DFT results

| Formula | Symmetry | Case | Theory | Remark | Result | experiment |
|---|---|---|---|---|---|---|
| GaAlB₂As₄ | Imm2 | - | r2SCAN+D4 | doubtful: it includes the strain energy of another functional's geometry | ΔE relative to the Amm2 configuration 31.24 meV/atom | - |
| C₂Cl₄N₃P | Cmcm | ε_[001] = -3%, uniaxial | r2SCAN+D3(BJ) | - | volume 19 A^3/atom | - |
| CsCdAs₃O₆ | R3 | - | DFT (PBEsol) | - | effective mass of electrons 0.89 m_0 | - |
| SnSb₂Se₂Te₂ | I-4m2 | - | DFT (r2SCAN) | - | calculated energy gap 0.0 eV | - |
| MnGe2 | P4/mmm | spins alternating (110) planes | DFT (r2SCAN) | - | calculated energy gap 0.0 eV | - |
| CaCoPtSi2 | I-4m2 | - | DFT (PBEsol) | - | shear sound speed (polycrystalline) 2.924 km/s; elastic-constant Debye temperature T_D 387.0 K | - |
| Pd₂CuSn | Fm-3m | - | DFT (PBEsol) | - | DOS near E_F (about ±0.2 eV) 0.384 states/eV per atom; mean Fermi speed 9.130 10⁵ m/s | - |
| HfZr₂Ag | P4/mmm | +1% equibiaxial strain in (110) | DFT (r2SCAN) | - | DOS near E_F (about ±0.2 eV) 0.792 states/eV per atom; mean Fermi speed 2.785 10⁵ m/s; energy relative to the unstrained structure 1.620 meV/atom; ⟨σ_∥⟩ (tension positive) 1.245 GPa | - |
| B2 TiRu | Pm-3m | -1.5% uniaxial strain along [111], other dimensions held | TPSS | - | DOS near E_F (about ±0.2 eV) 0.262 states/eV per atom; mean Fermi speed 6.961 10⁵ m/s; energy relative to the unstrained structure 4.473 meV/atom; axial stress under uniaxial loading (tensile positive) -5.736 GPa | - |
| Re2MoS6 | - | sheet | DFT (r2SCAN) | - | DOS near E_F (about ±0.2 eV) 0.734 states/eV per atom | - |
| NiGaSi₂O₆ | R3 | - | PBEsol+DMFT | - | max. long-lived d moment (PM state) 0.973 Bohr magnetons; maximum short-time (τ = 0) d-shell moment 1.013 Bohr magnetons | - |
| LaWN₃ | C2/m | - | hybrid DFT (HSE06) | - | calculated energy gap 0.8 eV | LaWN3 (R3c): band gap = 1.2 eV (powder) |
| LuGe₃ | Cmcm | lattice parameters set to TiGe₃ values | DFT (PBEsol) | - | DOS near E_F (about ±0.2 eV) 0.287 states/eV per atom; Hill shear modulus 78.59 GPa; Young's modulus (Voigt–Reuss–Hill average) 201.5 GPa; Hill-averaged Poisson ratio 0.282; v_L (polycrystal) 5.106 km/s; shear sound speed (polycrystalline) 2.812 km/s | - |
| La₃Au₃Sb₂AsH₃ | R3 | - | DFT (r2SCAN) | - | B_0 79 GPa | - |
| SrPdAs₂O₆ | R3m | - | DFT-LDA | - | effective mass of electrons 0.85 m_0 | - |
| Sb4As2TeS3 | Cm | +0.8% uniaxial strain along [010] | TM | - | calculated minimum direct energy gap 0.271 eV | - |
| Sr₄ZnCdO₆ | C2/m | pressurized to 4 GPa | hybrid DFT (HSE06) | - | calculated minimum direct energy gap 2.215 eV | - |
| Nb | Im-3m | - | ADP (force field) | - | v_L (polycrystal) 5.062 km/s; shear sound speed (polycrystalline) 2.453 km/s; elastic-constant Debye temperature T_D 314.7 K | longitudinal speed of sound = 5.1 km/s (298 K), transverse speed of sound = 2.1 km/s (polycrystal, 293 K), Debye temperature = 276 K (bcc, calorimetric) |
| Ga₂AlPSe₃ | Cm | - | PET-MAD-S 1.6 (machine-learned potential) | - | Hill shear modulus 30.17 GPa; Young's modulus (Voigt–Reuss–Hill average) 74.36 GPa; Hill-averaged Poisson ratio 0.232; v_L (polycrystal) 4.452 km/s; shear sound speed (polycrystalline) 2.629 km/s; elastic-constant Debye temperature T_D 302.3 K | - |
| Nb₃Ru₅Ni₄ | Pmmm | - | DFT (PBEsol) | - | elastic-constant Debye temperature T_D 491.0 K | - |
| La₂Pd₂Au₃ | C2/m | -0.75% equibiaxial strain in (010) | PET-OMAD-S (machine-learned potential) | - | volume 21 A^3/atom | - |
| CoPd2 | Cmcm | - | PBEsol+DMFT | - | max. long-lived d moment (PM state) 1.873 Bohr magnetons; maximum short-time (τ = 0) d-shell moment 1.984 Bohr magnetons | - |
| Hf₅Rh | C2/m | - | DFT (PBEsol) | - | volume 20 A^3/atom | - |
| PtNi | Pmmn | ε_[001] = -2%, uniaxial | CHGNet 0.3.0 (machine-learned potential) | - | energy relative to the unstrained structure 1.936 meV/atom; axial stress under uniaxial loading (tensile positive) -2.287 GPa | - |